DFT results

According to PBEsol, Pd$_{3}$PtS$_{4}$ in Fmmm has a speed of sound (shear waves, polycrystal) of 1.790 km s⁻¹ and a Θ$_{D}$ (elastic) of 229.0 K.
According to PBEsol, the (010) surface plane of As$_{5}$In$_{6}$Sb in Cm (slab thickness = 19.6 Å) has an E$_{vac}$ − E$_{VBM}$ of 4.71 eV.
According to PBEsol, Se substituting for P in a sheet of Zn2PBr (11.1% Se) has a theoretical occupied-unoccupied gap of 0.000 eV.
At the PBEsol level, alpha-Ta2C in P-3m1 shows an a-axis length of 3.098 Å and a cell parameter along the c axis of 4.924 Å. As measured, it has a = 3.105, c = 4.944 Å (hcp).
At the WC level, L12 FeNi$_{3}$ in Pm$\bar{3}$m shows a density of states within about 0.2 eV of the Fermi energy of 0.751 states/eV per atom, a spin polarization near the Fermi level of -57.99 % and a largest atomic spin magnetic moment of 2.825 Bohr magnetons. In experiments on FeNi3 (Pm-3m), the ordered moment is 2.97 μB (for Fe, neutron diffraction).
At the r²SCAN level, a neutral Fe vacancy in FeSbO4 in Cmmm (24-atom cell) shows a total magnetic moment per cell of 3.926 Bohr magnetons and a largest atomic spin magnetic moment of 2.669 Bohr magnetons.
At the PBEsol level, CuV2O6 in P-1 shows a largest atomic spin magnetic moment of 0.554 Bohr magnetons. In experiments on it, the ordered moment is 0.72 μB (for Cu, assuming one of two possible magnetic structures, extrapolated to 0 K, by neutron diffraction, on a powder).
According to SevenNet-l3i5 (machine-learned potential), LuO$_{3}$Y in P2/m has a Θ$_{D}$ (elastic) of 321.3 K.
According to LDA, a neutral C monovacancy in CSi$_{7}$ in P$\bar{4}$3m (32-atom simulation cell) has a density of states within about 0.4 eV of the Fermi energy of 0.264 states/eV per atom.
According to LDA, a (11-20) film of HgIn (about 7 Å thick, with Tl for the outermost Hg) has a work function Φ of 4.13 eV.
According to vdW-DF2, the (001) surface of Hf2TiN3 in Immm (18.7 Å film) has a work function Φ of 3.30 eV.
At the PBEsol level, the (11$\bar{2}$0) surface plane of Bi$_{2}$Mg$_{2}$Sr in P$\bar{3}$m1 (slab thickness = 7.2 Å) shows an average distance from each atom to its closest neighbor of 2.977 Å, a film thickness measured between the outermost atomic centers of 5.181 Å and a minimum interatomic distance of 2.869 Å.